We ran r2SCAN meta-GGA on V6C5 [P3112, No. 151] and found that its total magnetic moment per atom is 0.00 μ_B/atom.
When Al3GaN4 [Pm, No. 6] is calculated with a calculation of effective masses (r2SCAN on HSE06's structure, without spin-orbit coupling), the separation ΔE between the top valence band and the next lower band at the hole band edge is 0.01 eV.
We ran r2SCAN meta-GGA on the (100) surface of ZrTi2S [Cmcm] and found that its E_surf is 1.92 J m-2.
When Al2MgGeN4 [I-42m, No. 121] is calculated with HSE06 hybrid DFT, the HSE06 minimum same-k energy spacing from the lowest conduction band to the next near the conduction band minimum (up to 5 eV) is 0.02 eV.
We ran r2SCAN+U+rVV10 on NiO(OH) [Cm] and found that its shear modulus μ is 51 GPa and its elastic modulus (E) is 133 GPa.
We ran HSE06 hybrid DFT on Cu2HgSnTe2Se2 [C2] and found that its calculated smallest direct gap is 0.36 eV and its calculated fundamental gap including spin–orbit effects is 0.23 eV.
When Ga4Se3S [Cm, No. 8] is calculated with r2SCAN+rVV10, the calculated E_gap is 1.55 eV.
We ran r2SCAN+rVV10 on SnZn2S4 [I-4, No. 82] and found that its density is 4.09 g/cm³, its decomposition energy ΔEd (compound minus competing phases) is 51 meV/atom and its atomization energy per atom is 3.46 eV/atom.
We ran r2SCAN meta-GGA on a (001)-oriented Lu8Y7TiO32 surface [P1, No. 1] (remark: may be polar) and found that its E_surf is 1.38 J m-2.
We ran r2SCAN+U ΔSCF, scaled to measurement on Lu6Ge4O17 [P2/c, No. 13] and found that its estimated energy of the first Ce³⁺ 4f–5d absorption band is 3.24 eV.
We ran HSE06 hybrid DFT on InCdAsTe [R3m, No. 160] and found that its calculated smallest direct gap is 0.32 eV and its calculated fundamental gap including spin–orbit effects is 0.07 eV.
When Sc3GeSe2 [Immm, No. 71] is calculated with r2SCAN+rVV10, the average volume per atom is 20.4 Å^3/atom.
When MoCaSrBaO6 [F-43m, No. 216] is calculated with r2SCAN+rVV10, without spin-orbit coupling, averaged at 300 K, over all directions, the average hole effective mass is 2.38 m0.
We ran r2SCAN meta-GGA on WMo7 [Im-3m] and found that its shear modulus μ is 132 GPa and its elastic modulus (E) is 342 GPa.
We ran r2SCANh on La24Ga7SbO48 [Cm] and found that its density is 6.14 g/cm³ and its decomposition energy ΔEd (compound minus competing phases) is 18 meV/atom.
When a (110)-oriented Sn3KTe4 surface [Cmmm, No. 65] is calculated with DFT (PBEsol), the workfunction is 2.96 eV.
We ran r2SCAN meta-GGA on TaTi2C3 [P-3m1, No. 164] and found that its density is 8.25 g/cm³, its atomization energy per atom is 7.62 eV/atom and its total DOS at the Fermi energy is 0.243 per eV per atom.
We ran r2SCAN+rVV10 on Ac5Te7 [C2/m] and found that its formation energy per atom is -1.85 eV/atom.
When chalcopyrite copper gallium telluride [I-42d, No. 122] (no spin) is calculated with r2SCAN+rVV10, the average volume per atom is 26.9 Å^3/atom.
We ran r2SCAN+rVV10 on a (110)-oriented Ga2SiTe surface [I-42d, No. 122] and found that its E_surf is 0.81 J m-2.
We ran HSE06 hybrid DFT on monoclinic InGaO3 [C2/m] and found that its calculated smallest direct gap is 3.57 eV. In experiments on it, the band gap is 3.3 eV (β-Ga2O3 type, approximate).
We ran HSE06+D3 on wurtz-stannite MgCu2SiS4 and found that its calculated E_gap is 3.25 eV. In experiments on it, the band gap is 3.2 eV (powder, UV/Vis/NIR diffuse reflectance).
When tetragonal lanthanum vanadate [I41/amd, No. 141] is calculated with DD-r2SCANH with spin-orbit coupling, the DD-r²SCANH direct–fundamental gap difference Eg,dir − Eg is 0.04 eV.
When a (111)-oriented IrNi2V surface [I-4m2, No. 119] (no spin) is calculated with r2SCAN meta-GGA, the E_surf is 2.84 J m-2.